EuTe (Fm-3m, no. 225), +2% strain applied along the [111] axis | DFT-PBE (remark: doubtful) | density of states within about 0.2 eV of the Fermi level: 0.586 states/eV per atom | spin polarisation near the Fermi level: 83.89 %
Co6ZrSiGe5 (P-6m2, no. 187), +1.5% strain applied along the [1-100] axis | DFT-PBEsol | lattice constant a: 5.031 Å | lattice constant c: 7.634 Å | density: 8.373 g/cm³ | mean distance to the nearest neighbour: 2.402 Å | shortest distance from Zr to its first shell of neighbours: 2.604 Å | longest distance from Zr to its first shell of neighbours: 3.174 Å
SiO2 (Ima2, no. 46), +1.5% shear deformation between [001] and [100] | non-SCC DFTB (tight binding) | energy relative to the unstrained cell: 0.254 meV/atom | shear stress: 0.320 GPa
LiAgClBr (P4/mmm), +2.4% biaxial strain in the (100) plane, other dimensions held | PBE+D3 | energy relative to the unstrained cell: 6.189 meV/atom | mean in-plane stress, positive in tension: 1.824 GPa
Ta2NbWRu4 (P4mm) | DFT-r2SCAN | lattice constant a: 2.995 Å | lattice constant c: 13.96 Å | density: 13.83 g/cm³ | mean distance to the nearest neighbour: 2.698 Å | shortest distance from W to its first shell of neighbours: 2.634 Å | longest distance from W to its first shell of neighbours: 2.995 Å
ordered In0.4Ga0.6P0.8As0.2 (Imm2, no. 44), biaxial ε_∥ = +1.6%, (010) plane | DFT-r2SCAN | calculated smallest direct gap: 0.801 eV
ordered In0.5Ga0.5S0.25Se0.75 (P3m1, no. 156), uniaxially strained by -3% along [11-20], zero transverse strain | SevenNet-0+D3(BJ) (machine-learned potential) (remark: without LO-TO splitting) | highest zone-center phonon frequency: 276 cm-1
TaSbS5 (I4mm) | SevenNet-l3i5 (machine-learned potential) | volume: 37.8 Å³/atom
Bi2Te3 (R-3m, no. 166) | DFT (LDA) (remark: without LO-TO splitting) | highest zone-center phonon frequency: 145 cm-1; vs experimental value: highest zone-centre phonon 132.1 cm⁻¹ (Raman)
InSbNi2O6 (R3, no. 146), biaxial ε_∥ = -3%, (0001) plane | mBJ | net magnetic moment: 0.00 μB/atom
orthorhombic BaTiO3 | DFT-r2SCAN | volume: 13.0 Å³/atom; vs experimental value: volume 12.85 Å³/atom (diffraction)
CuAu-ordered Ga2AsP (P-4m2) | PET-OMat-S (machine-learned potential) | volume: 22.3 Å³/atom